According to rev-vdW-DF2, HfZr$_{2}$VS$_{8}$ (space group #156) has an average volume per atom of 21 Å^3/atom.
At the PBEsol level, NiCuIn (space group #156) shows an average volume per atom of 14 Å^3/atom.
According to PBEsol, Nb$_{2}$TiVO$_{8}$ (space group #8) has an average volume per atom of 13 Å^3/atom.
In the lab, unstrained TiRh (P4/mmm) shows a volume of 14.60 Å³/atom (diffraction). At the PW91 level, L10 TiRh ((001) in-plane biaxial strain of +1.2%) shows an average volume per atom of 15 Å^3/atom.
Experimentally, LiTi2O4 (Fd-3m) has a volume of 10.55 Å³/atom (diffraction). According to PBEsol, spinel LiTi$_{2}$O$_{4}$ has an average volume per atom of 10 Å^3/atom.
According to PBEsol, Mn$_{2}$PtGa (space group #47) (-2% [010] uniaxial strain) has an average volume per atom of 13 Å^3/atom.
According to PBE, CaTlScN$_{2}$ (space group #160) has an average volume per atom of 16 Å^3/atom.
At the PET-OMat-S (machine-learned potential) level, Ti$_{2}$Co$_{3}$Al$_{3}$ (space group #115) shows an average volume per atom of 13 Å^3/atom.
At the MACE-MPA-0 (machine-learned potential) level, Cd$_{2}$SiMoO$_{7}$ (space group #8) (-3% [010] uniaxial strain) shows an average volume per atom of 14 Å^3/atom.
At the PBEsol level, InPbSi (space group #194) shows an average volume per atom of 24 Å^3/atom.
According to GFN1-xTB (tight binding), Ni4GeSi3 (space group P21) (-1.5% biaxial strain in the (001) plane) (remark: doubtful: it relaxed to a cell whose proportions differ from the given one's by over 8%) has an average volume per atom of 14 Å^3/atom.
According to PW91, HfV$_{2}$WN$_{2}$ (space group #99) has an average volume per atom of 12 Å^3/atom.